Calculated properties

- zincblende aluminum arsenide (F-43m, #216), [110]–[001] shear strain: +6.75%: r2SCAN calculated electronic band gap 1.4 eV [experiment: unstrained AlAs (cubic, F-43m): band gap = 2.16 eV (indirect)]
- Mn₂K₂CsO₄ (Fddd, #70): PBE+U a-axis lattice constant 6.054 Å, length of lattice vector b 11.86 Å, cell length c 18.40 Å
- CuAu-I ordered InGaAs2 (P-4m2), +1% uniaxial strain along [110]: PET-OMat-S (machine-learned potential) lowest zone-center optical phonon frequency (negative if imaginary) 54.42 cm^-1
- Fe₄W₂O₉ (P-3c1, #165): PBE+U a-axis lattice constant 5.204 Å, cell length c 14.41 Å
- Na3Ag2 (P4/mmm): PBEsol V/N 24 A^3/atom
- ScYLa₂O₆ (P4/mmm, #123), under 3 GPa pressure: PET-OMat-S (machine-learned potential) V/N 15 A^3/atom
- Au₂Sc (I4/mmm, #139): PBEsol average DOS within approximately ±0.2 eV of the Fermi level 0.344 states/eV per atom, average Fermi velocity 5.834 10⁵ m/s
- ordered Al₀.₇₅Ga₀.₂₅As (P-43m, #215), -0.75% (111) biaxial strain: MACE-MPA-0 (machine-learned potential) V/N 23 A^3/atom
- Co₂Cu (P-3m1, #164): PBEsol lowest zone-center optical phonon frequency (negative if imaginary) 105.8 cm^-1
- ordered Si₀.₅Sn₀.₅ (P6₃mc, #186), under 2 GPa pressure: LAK enthalpy difference with respect to the I-4m2 structure -419.4 meV atom⁻¹
- MoSSe (P-6m2): PBE+D3(BJ) me* 0.65 mₑ
- WO₃ (tungsten trioxide) (Pm-3m, #221), +3% (001) biaxial strain: PET-OMat-S (machine-learned potential) ΔE vs. the undeformed cell 45.73 meV atom⁻¹, average in-plane stress (tensile positive) 15.62 GPa
- Rb2Mg2SbBi (P4mm), +1% uniaxial strain along [001]: PET-MAD-S 1.6 (machine-learned potential) (remark: without LO-TO splitting) highest Γ-point phonon frequency 253 cm^-1
- cubic strontium zirconate: PBEsol (remark: doubtful) directionally averaged hole effective mass (harmonic mean) 1.236 mₑ
- CaV₂O₆ (calcium metavanadate) (C2/m, #12): SCAN calculated electronic band gap 3.0 eV
- CuAu₃ (Pm-3m, #221), uniaxial [001] strain of +1%: r²SCAN+D4 calculated electronic band gap 0.0 eV [experiment: unstrained CuAu3 (ordered L1_2, Pm-3m): band gap = 0 eV (metallic, no gap)]
- CoFe₃Li₄O₈ (R-3m, #166), uniaxial [0001] strain of +0.5%: PBEsol calculated electronic band gap 0.0 eV
- CrNbF6 (I4/mmm), +1.5% biaxial strain in the (001) plane: r2SCAN (001) out-of-plane strain -0.604 %
- LiBiO₃ (lithium bismuthate) (R-3c, #167): HSE06@PBE calculated electronic band gap 1.7 eV [experiment: LiBiO3 (Pccn): optical gap = 1.8 eV (diffuse reflectance)]
- ordered Sn₀.₅Si₀.₅O₂ (Cc, #9), uniaxial [100] strain of -0.5%: PBE+D3(BJ) calculated minimum direct band gap 2.888 eV
- Au₃LaBa₂O₆ (P4/mmm, #123): MACE-MPA-0 (machine-learned potential) (remark: without LO-TO splitting) highest Γ-point phonon frequency 565 cm^-1
- ordered Mg₀.₂₅Zn₀.₇₅S (Pm, #6): MACE-MPA-0 (machine-learned potential) ΔEf -1.0 eV atom⁻¹
- SnEuN₂ (P3m1, #156): PBE (remark: doubtful) average DOS within approximately ±0.2 eV of the Fermi level 1.098 states/eV per atom, spin polarisation in the vicinity of the Fermi level 89.11 %
- YBO₃ (yttrium borate) (Pnma, #62), under 3 GPa pressure: HSE06 (remark: doubtful) calculated electronic band gap 6.6 eV
- ordered Zr₀.₂Hf₀.₈N (R-3m, #166): MACE-MPA-0 (machine-learned potential) (remark: without LO-TO splitting) highest Γ-point phonon frequency 460 cm^-1
- ScB₇N₈ (Cm, #8), uniaxial [010] strain of +3%: PBE+D3(BJ) (remark: doubtful) directionally averaged hole effective mass (harmonic mean) 2.005 mₑ
- ordered W₀.₅Mo₀.₅ (Cmmm, #65), +4.5% (010) biaxial strain, out-of-plane dimension fixed: EAM (force field) lowest zone-center optical phonon frequency (negative if imaginary) 132.8 cm^-1
- BiSbTe3 (P21/m): PBE+D3(BJ) (remark: doubtful: the gap is so narrow that the bands may be crossed or inverted) calculated electronic band gap 0.1 eV
- cubic LaAlO3 (Pm-3m), -2% uniaxial strain along [110]: PBE lowest zone-center optical phonon frequency (negative if imaginary) 134.1 cm^-1
- ZnNiLa₂O₆ (R-3, #148), ε = +3% along [0001], all other strain components zero: PBEsol (remark: without LO-TO splitting) highest Γ-point phonon frequency 617 cm^-1
- MnCd₂O₃ (Immm, #71): r2SCAN largest single-site spin moment (m_max) 4.520 μ_B
- BaSrTi2O6 (Fm-3m): GW (G₀W₀@PBE) calculated minimum direct band gap 3.270 eV [experiment: BaSrTi2O6 (alloy, Pm-3m): smallest direct gap = 3.96 eV (film, optical transmittance)]